According to HISS, Tl2AgRhH6 in P-3m1 has a frequency of the lowest Γ-point optical mode (negative values denote imaginary frequencies) of -175.5 cm^-1. At the DFT (PBEsol) level, Hf₂WPd intermetallic in P4/mmm, No. 123 (+1.5% [110] uniaxial strain) shows a DOS within ~0.2 eV of EF of 0.678 states/eV per atom, a Fermi-surface average of vF of 4.347 10⁵ m/s, a strain energy of 2.619 meV atom⁻¹ and a σ (uniaxial, tension positive) of 3.035 GPa. At the HSE06 hybrid DFT level, the gold indium sulfide AuInS₂ in R-3m, No. 166 (-1% [0001] uniaxial strain) shows a calculated direct gap Eg,dir of 2.180 eV. At the BEEF-vdW level, SnGe₅N₈ in F-43m, No. 216 shows an effective mass of electrons of 0.14 m0. At the HSE06 hybrid DFT level, Zn₄CdSe₂Te₃ in R3m, No. 160 (-2% [1-100] uniaxial strain) shows a frequency of the lowest Γ-point optical mode (negative values denote imaginary frequencies) of 26.77 cm^-1. According to SevenNet-0 (machine-learned potential), NiAg4Cu2 in I4/mmm has an elastic stiffness constant C44 of 45.06 GPa, a ν_VRH of 0.388, an aggregate compressional wave velocity VP of 3.772 km/s, a S-wave velocity of the polycrystalline material of 1.613 km/s and an elastic-constant Debye temperature TD of 213.0 K. According to DFT (PBEsol), Y6InAgZn4 in I4/mmm has a DOS within ~0.4 eV of EF of 0.866 states/eV per atom. At the TASK level, Mn₃HgSTe₃ in C2, No. 5 shows a net spin moment of 0.0 μB/atom. According to HSE06 hybrid DFT, GeSiO₃ in R-3, No. 148 has a calculated direct gap Eg,dir of 5.239 eV. At the HSE06 hybrid DFT level, SnGe₅SiC in Pm, No. 6 (remark: doubtful: it includes the strain energy of another functional's geometry) shows a formation energy per atom of 0.3 eV per atom. According to HSEsol, YCuZn intermetallic in C2/m, No. 12 has a calculated band gap of 0.0 eV. According to r2SCAN meta-GGA, Al₃InP₂Sb₂ in R3m, No. 160 ((0001) plane strained biaxially by +1%) has a frequency of the lowest Γ-point optical mode (negative values denote imaginary frequencies) of 45.35 cm^-1. At the PET-MAD-S 1.6 (machine-learned potential) level, the titanium zinc silicide TiZn₂Si in C2/m, No. 12 shows a volume of 14 Å³ per atom. At the r2SCAN meta-GGA level, B₂AsSb in R3m, No. 160 (remark: without LO-TO splitting) shows a highest optical phonon frequency at Γ of 684 cm^-1. According to HSE06 hybrid DFT, ZnLaPt₂Al₂ intermetallic in P-3m1, No. 164 has a frequency of the lowest Γ-point optical mode (negative values denote imaginary frequencies) of 63.44 cm^-1. According to PET-OMat-S (machine-learned potential), Sn₃Pb₅ intermetallic in P-43m, No. 215 (remark: without LO-TO splitting) has a highest optical phonon frequency at Γ of 132 cm^-1. According to DFT (PBEsol), AlRbBr₅Cl in P1, No. 1 (remark: doubtful) has an effective mass of electrons of 1.68 m0. According to r2SCAN meta-GGA, Ti₃Mo₂Co intermetallic in P4/mmm, No. 123 has a volume of 15 Å³ per atom. According to HSE06+D3(BJ), Bi₃SbS₄Br₄ in P1, No. 1 ((100) plane strained biaxially by -1.2%) has a frequency of the lowest Γ-point optical mode (negative values denote imaginary frequencies) of 36.34 cm^-1. According to DFT (PBEsol), the calcium magnesium nitride Ca₂MgN₂ in Cc, No. 9 (remark: doubtful) has a static dielectric constant of 17. According to DFT (PBEsol), TeS in P1, No. 1 (remark: doubtful) has a static dielectric constant of 33. According to TASK, Cu₂AgSbTe₄ in I-42m, No. 121 (2 GPa) has a DOS within ~0.2 eV of EF of 0.108 states/eV per atom. According to r2SCAN+D3(BJ), the magnesium cadmium zinc selenide MgCd₂ZnSe₄ in Cm, No. 8 has a hole effective mass (harmonic mean over directions) of 0.386 m0 and a Cd₃ZnSe₄–Mg₃ZnSe₄ mixing energy (Cm endmembers as reference) of 4.494 meV atom⁻¹. At the RPA@PBEsol level, the chromium phosphide CrP in Cmcm, No. 63 (remark: doubtful: it includes the strain energy of another functional's geometry) shows a formation energy per atom of -0.2 eV per atom. Measurements on CrP (Pnma) find a formation enthalpy of -124.2 kJ/mol, or -0.6434 eV/atom (298.15 K, chemical vapour transport equilibria). At the vdW-DF3-opt1 level, InSeI in C2/m (remark: doubtful: it relaxed to a cell whose proportions differ from the given one's by over 8%) shows a formation energy per atom of -0.6 eV per atom. According to r2SCAN meta-GGA, RuSn₂ intermetallic in I4/mcm, No. 140 ((100) plane strained biaxially by -1.6%) has a volume of 19 Å³ per atom. Experimentally, unstrained RuSn2 (I4/mcm) has a volume of 19.37 Å³/atom (diffraction). According to DFT (PBEsol), the scandium nickel silicide ScNi₂Si₂ in I4/mmm, No. 139 has a DOS within ~0.2 eV of EF of 0.695 states/eV per atom, a polycrystalline shear modulus in the Voigt-Reuss-Hill approximation of 64.78 GPa, an E_VRH of 170.7 GPa, an elastic stiffness constant C11 of 226.6 GPa, an elastic stiffness constant C12 of 85.09 GPa and an elastic stiffness constant C13 of 137.0 GPa. At the PET-MAD-S 1.6 (machine-learned potential) level, Zr₂TiZn intermetallic in P4₂/mmc, No. 131 shows a polycrystalline shear modulus in the Voigt-Reuss-Hill approximation of 40.29 GPa, an E_VRH of 105.6 GPa, an elastic stiffness constant C11 of 160.8 GPa, an elastic stiffness constant C12 of 60.05 GPa, an elastic stiffness constant C13 of 59.56 GPa and an elastic stiffness constant C33 of 153.8 GPa. At the r2SCAN meta-GGA level, the vanadium gallium carbide V₂GaC in P6₃/mmc, No. 194 (+3.6% [11-20] uniaxial strain) shows a DOS within ~0.2 eV of EF of 0.579 states/eV per atom, a strain energy of 13.23 meV atom⁻¹ and a σ (uniaxial, tension positive) of 9.864 GPa. According to r2SCAN+D4, Zn2CdSe2Te in Cmc21 has a formation energy per atom of -0.7 eV per atom. At the DFT (PBEsol) level, Zn₃Mg₂STe₄ in R3m, No. 160 shows a calculated direct gap Eg,dir of 0.637 eV. At the PET-OMat-S (machine-learned potential) level, NiAg₂Sr₂O₂Se₂ in I4/mmm, No. 139 shows a frequency of the lowest Γ-point optical mode (negative values denote imaginary frequencies) of 40.60 cm^-1.